When a neutral vacant nitrogen site (next to 1 Mo and 3 Ta) in TaWMo2N4 in P3m1 (32-atom supercell, referenced to the pure elements) is calculated with MACE-MPA-0 (machine-learned potential), the defect formation energy is 1.89 eV. When neutral aluminum on the scandium site in ScGaAlInO6 in R3 (40-atom supercell, referenced to the pure elements) is calculated with PBE (remark: doubtful: it includes the strain energy of another functional's geometry), the defect formation energy is 1.38 eV. We ran PBE on neutral titanium on the indium site in Ti2InC MAX phase (32 atoms per supercell) and found that its mean outward shift of the defect site's first shell of neighbours is -0.010 Å and its largest shift of a host atom is 0.024 Å. We ran PBE on the (110) facet of TiAl4 in C2/m (9.0 Å thick) and found that its density of states within about 0.2 eV of the Fermi level is 0.668 states/eV per atom. We ran PET-OMAD-S (machine-learned potential) on Ta2AsP in Imm2 and found that its volume is 16.3 Å³/atom. When the (0001) facet of alpha-quartz SiO2 (5.5 Å thick) is calculated with PBE+D3, the ionization energy is 8.23 eV. In experiments on SiO2 (amorphous), the ionisation energy is 9.4 eV. We ran PBE on lithium-site magnesium in LiNiO2 in I4_1/amd (sublattice concentration 1/8) and found that its lattice constant a is 4.048 Å, its lattice constant c is 8.268 Å, its mean distance from the doped site to its 4 nearest neighbours is 2.034 Å and its change in volume per atom is 1.299 %. When S substituting for F (site 4 of 4) in GaAl2F9 in Cmmm (1 in 18) is calculated with HSE06@PBE, the theoretical gap between filled and empty levels is 2.119 eV, the net spin moment of the cell is 1 μB and the largest spin moment on one atom is 0.478 μB. We ran PBEsol on the (010) surface of HfMoAs4 in Cm (6.7 Å film) and found that its work function is 4.52 eV. We ran PBE on the (110) facet of Rb4HCl3 in P4/mmm (12.9 Å thick) and found that its electron affinity is 0.84 eV. When fct PtFe is calculated with PBEsol, the net moment is 1.60 μB/atom. In the lab, PtFe (P4/mmm) shows a net moment of 1.7 μB/atom. When the (001) facet of SnGe2O6 in C2/c (10.6 Å thick) is calculated with PBE+D3(BJ) (remark: doubtful: it includes the strain energy of another functional's geometry), the surface energy is 1.47 J/m2. When the (010) surface of Sn2GeSi in Cm (11.0 Å film) is calculated with LDA (remark: doubtful), the density of states within about 0.2 eV of the Fermi level is 0.360 states/eV per atom. When Ti3WSi8 in Pm is calculated with RPBE, the density of states within about 0.4 eV of the Fermi level is 0.420 states/eV per atom. When CdPd7Si4 in Cm (middle pair) is calculated with r2SCAN (remark: doubtful: the cells may differ in a second way, such as a distortion that only some of them made, so their differences needn't come from the stated change), the density of states within about 0.4 eV of the Fermi level is 0.291 states/eV per atom and the interaction energy of the pair (negative for attraction) is -0.884 eV. When TiZrCN in R3m is calculated with r²SCAN+rVV10, the density of states within about 0.4 eV of the Fermi level is 0.287 states/eV per atom. We ran WC on the (010) facet of CSi7 in Cm (3.6 Å thick) and found that its electron affinity is 4.41 eV. When PtNiCuAl3 in R3m is calculated with PET-OMat-S (machine-learned potential), the shear modulus (Hill average) is 16.49 GPa, the Young's modulus (Hill average) is 47.01 GPa, the elastic constant C11 is 125.4 GPa, the elastic constant C12 is 88.93 GPa, the elastic constant C13 is 95.12 GPa and the elastic constant C33 is 145.1 GPa. We ran LDA on a neutral Na vacancy (site 3 of 4) in Na6AsPSe8 in P-4 (32-atom cell, from the pure elements) (remark: doubtful: it includes the strain energy of another functional's geometry) and found that its defect formation energy is 2.65 eV. When the (100) surface of SiGe in Pmma (9.9 Å film, hydrogen-capped) is calculated with PBE, the distance between the film's outermost nuclei other than H is 7.936 Å and the shortest distance between two atoms other than H is 2.361 Å. We ran vdW-DF-cx on In3AlO6 in R3 (remark: doubtful) and found that its hole mass (harmonic mean over directions) is 1.657 m_e. We ran LDA on the (111) facet of Cs2SeBr6 in Fm-3m (18.5 Å thick) and found that its ionization energy is 6.32 eV. We ran PBEsol on SrSO3 in P2_1/m and found that its energy of formation is -2.28 eV/atom. As measured, SrSO3 (phase not stated) has a formation enthalpy of -1177 kJ/mol, or -2.44 eV/atom (298 K). When arsenic-site tellurium (next to 1 Ga and 3 In) in InGa2As2Sb in P3m1 (25% Te-doped) is calculated with RPBE, the density of states within about 0.4 eV of the Fermi level is 0.261 states/eV per atom. We ran HSE06 on ScInGa2O6 in R3 and found that its theoretical widest gap near the Fermi level is 4.160 eV and its theoretical gap between filled and empty levels is 4.160 eV. We ran r2SCAN on ZnIn3Se3S in Pm-3m and found that its density of states within about 0.4 eV of the Fermi level is 0.322 states/eV per atom and its highest zone-centre vibration of the computed cell is 180.2 cm⁻¹. We ran rev-vdW-DF2 on a neutral vacant tellurium site (site 3 of 4) in W3MoTe8 in P-6m2 (36-atom supercell, referenced to the pure elements) and found that its defect formation energy is 2.79 eV. We ran PET-OMat-S (machine-learned potential) on Ti3VO8 in C2/m and found that its shear modulus (Hill average) is 102.5 GPa, its Young's modulus (Hill average) is 264.1 GPa, its Poisson's ratio (Hill average) is 0.288, its longitudinal speed of sound in a polycrystal is 9.045 km/s, its transverse speed of sound in a polycrystal is 4.938 km/s and its elastic Debye temperature is 746.1 K. We ran LDA on the (110) surface of thortveitite (Sc2Si2O7) in C2/m (15.4 Å film) (remark: doubtful: it includes the strain energy of another functional's geometry) and found that its surface energy is 1.31 J/m2. When cadmium-site chromium in CdO in Fm-3m (25% Cr-doped) is calculated with SCAN (remark: doubtful: the moment doesn't fit the electron count, so bands are partly filled on this k-mesh), the net spin moment of the cell is 3.888 μB and the largest spin moment on one atom is 3.756 μB. We ran r2SCAN on SnSi2Ge3 in P3m1 and found that its volume is 23.7 Å³/atom. We ran SevenNet-0 (machine-learned potential) on hexagonal La2O3 and found that its energy of formation is -3.47 eV/atom. When it is measured, the formation enthalpy is -1793.7 kJ/mol, or -3.7181 eV/atom (A-type hexagonal).